- monoclinic Si [C2/m], +1.2% uniaxial strain parallel to [100]: optB88-vdW calculated smallest direct gap 0.623 eV [experiment: unstrained Si (Fd-3m): smallest direct gap = 3.4 eV (298 K, at Γ)]
- 8H-ZnS, ε_biax = +2% in the (0001) plane, all other strains zero: HSE06@PBE calculated smallest direct gap 3.155 eV [experiment: unstrained ZnS (8H, P63mc): band gap = 3.83 eV]
- GaAl5N6 [P3m1]: SCAN calculated smallest direct gap 4.123 eV
- cubic perovskite CsCdCl3: DFT (LDA) calculated smallest direct gap 2.067 eV [experiment: CsCdCl3 (P63/mmc): optical gap = 4.75 eV (optical absorption)]
- Ga2AlSbAs2 [Cm], -1% biaxial strain in the (001) plane: HSE06@PBE calculated smallest direct gap 1.300 eV
- orthorhombic NaLaTi2O6 [Amm2], strained +1.8% in shear between [010] and [001]: DFT-PBE calculated smallest direct gap 2.562 eV
- monoclinic Sc5AlN6 [C2/m]: hybrid DFT (HSE06) calculated smallest direct gap 1.498 eV
- Rb2Au2I5Cl [Cm], -2% biaxial strain in the (100) plane: HSE06@PBE calculated smallest direct gap 0.895 eV
- orthorhombic TaAsO5 [Pnma]: HSE06@PBE calculated smallest direct gap 4.925 eV
- monoclinic ZrO2 [C2/m]: DFT-PBEsol calculated smallest direct gap 4.526 eV [experiment: ZrO2 (monoclinic, P21/c): smallest direct gap = 5.3 eV (electron energy loss spectroscopy)]
- α-Ga2O3 [R-3c], at 15 GPa: DFT-PBEsol calculated smallest direct gap 3.640 eV [experiment: Ga2O3 (α (corundum), R-3c) at ambient pressure: smallest direct gap = 5.3 eV]
- monoclinic Y2SiGeO7 [Cm], -2% uniaxial strain parallel to [010]: DFT-PBEsol calculated smallest direct gap 4.472 eV
- hexagonal YTeCl [P6_3mc], in the unit cell of BiTeCl: PBE0@PBE calculated smallest direct gap 3.793 eV
- calcite LuBO3 [R-3c]: HSE06@PBE calculated smallest direct gap 7.409 eV
- 4H-SiC [P63mc], -2.4% uniaxial strain along [0001], other dimensions held: GW (G₀W₀@PBEsol) calculated smallest direct gap 4.344 eV [experiment: unstrained SiC (cubic, F-43m): smallest direct gap = 6.0 eV (300 K)]
- rhombohedral BaMgTi2O6 [R3m]: r2SCAN0 calculated smallest direct gap 5.100 eV
- rhombohedral B6P [R-3m], +1% uniaxial strain parallel to [0001]: hybrid DFT (HSE06) calculated smallest direct gap 3.508 eV
- GeSi3O8 [Cmmm], -1.6% biaxial strain in the (001) plane: DFT-PBEsol calculated smallest direct gap 4.057 eV
- GeZrO3 [Amm2], on the lattice of GeSnO3: HSEsol calculated smallest direct gap 4.118 eV
- K3Cu3As2 [R-3m]: HSEsol calculated smallest direct gap 2.176 eV
- GeBiSbTe4, sheet: hybrid DFT (HSE06) calculated smallest direct gap 0.802 eV
- trigonal PbZnNCl [P3m1], (0001)-plane biaxial strain: +1.5%: DFT (LDA) calculated smallest direct gap 1.691 eV
- rhombohedral ScZnInO4 [R3m], (0001)-plane biaxial strain: +2%: r2SCANh calculated smallest direct gap 3.112 eV
- GaP, (001)-plane biaxial strain: +2.4%: PBEsol+D3 calculated smallest direct gap 1.184 eV [experiment: unstrained GaP (F-43m): smallest direct gap = 2.88 eV (0 K, optical absorption)]
- tetragonal LaLuSc2O6 [I-42m]: HSE03 calculated smallest direct gap 4.634 eV
- monoclinic ordered Ge0.5Si0.5O2 [P2_1], (001)-plane biaxial strain: +1%: HSE06@PBE calculated smallest direct gap 6.248 eV
- Si3N4 [P63/m], at 20 GPa, started as P63/m: hybrid DFT (HSE06) calculated smallest direct gap 6.211 eV [experiment: Si3N4 (cubic spinel, Fd-3m) at ambient pressure: band gap = 4.8 eV (powder, soft X-ray absorption and emission spectroscopy)]
- orthorhombic KMgHBr2 [Pmmm], in the unit cell of RbMgHBr2: HSE06@PBE calculated smallest direct gap 5.409 eV
- Mg4CdHgO6 [P2/m]: HSE06@PBE calculated smallest direct gap 2.937 eV
- Ca3Ti2SnO9 [P4/mmm], on the lattice of Pb3Ti2SnO9: DFT-PBEsol calculated smallest direct gap 2.315 eV
- hexagonal GaBAs2 [P-6m2], in the unit cell of GaBP2: hybrid DFT (HSE06) calculated smallest direct gap 1.114 eV
- cubic CsPbF3, (001)-plane biaxial strain: +0.75%: DFT-PBEsol calculated smallest direct gap 2.549 eV